HSE gives orthorhombic ordered Ba₀.₂₅Ca₀.₇₅O [No. 65] (in the BaSr₃O₄ lattice) a calculated band gap of 4.46 eV.

r²SCAN predicts that trigonal Ti₂SiMoC₄ [No. 156] has a lowest optical phonon at the zone centre (negative if imaginary) of 79.41 cm⁻¹.

r²SCAN gives linzhiite (FeSi₂) a volume of 12.2 Å³ per atom. Experimentally, it has a volume of 12.88 Å³/atom (diffraction).

r2SCAN+D3(BJ) predicts that tetragonal PbCl₄ [No. 121] (at 4.5 gigapascals) has a volume of 24.6 Å³ per atom. In experiments on PbCl4 (C2/c) at ambient pressure, the volume is 30.40 Å³/atom (150 K, diffraction).

GGA-PBEsol predicts that rhombohedral K₂ScTlI₆ [No. 146] has an elastic constant C13 of 11.14 GPa, an elastic constant C33 of 12.15 GPa, an elastic constant C44 of 6.47 GPa, a Poisson's ratio (Hill average) of 0.362, a longitudinal speed of sound in a polycrystal of 2.097 km/s and a transverse speed of sound in a polycrystal of 0.975 km/s.

MACE-MPA-0 (machine-learned potential) predicts that α-Ta₂C ((112̄0)-plane biaxial strain: +1.6%, cell clamped out of plane) has a lowest optical phonon at the zone centre (negative if imaginary) of 100.9 cm⁻¹.

WC predicts that tetragonal ordered CaSe₀.₈Te₀.₂ [No. 87] ((001) biaxial strain, ε = -3%) has a calculated band gap of 1.61 eV.

PET-OMat-S (machine-learned potential) gives trigonal Ga₃Al₂BN₆ [No. 156] (remark: without LO-TO splitting) a highest zone-center phonon frequency of 1095 cm⁻¹.

WC gives rhombohedral Ba₂AgN [No. 160] a mean electron effective mass of 0.23 electron masses.

GGA-PBEsol gives orthorhombic In₄AlPN₄ [No. 44] a longitudinal speed of sound in a polycrystal of 5.687 km/s, a transverse speed of sound in a polycrystal of 2.949 km/s and an elastic Debye temperature of 389.2 K.

GGA-PBEsol gives tetragonal MgIn₂ZrN₄ [No. 121] a hole mass (harmonic mean over directions) of 2.268 m_e, a shear modulus (Hill average) of 47.36 GPa, a Young's modulus (Hill average) of 127.1 GPa, an elastic constant C11 of 169.2 GPa and an elastic constant C12 of 117.6 GPa.

r²SCAN gives orthorhombic Ru₂AgCu₃ [No. 38] a lattice constant a of 4.455 Å, a lattice constant b of 2.515 Å, a lattice constant c of 14.34 Å, a density of 10.35 g/cm³, a mean distance to the nearest neighbour of 2.515 Å and a shortest distance from Ru to its first shell of neighbours of 2.515 Å.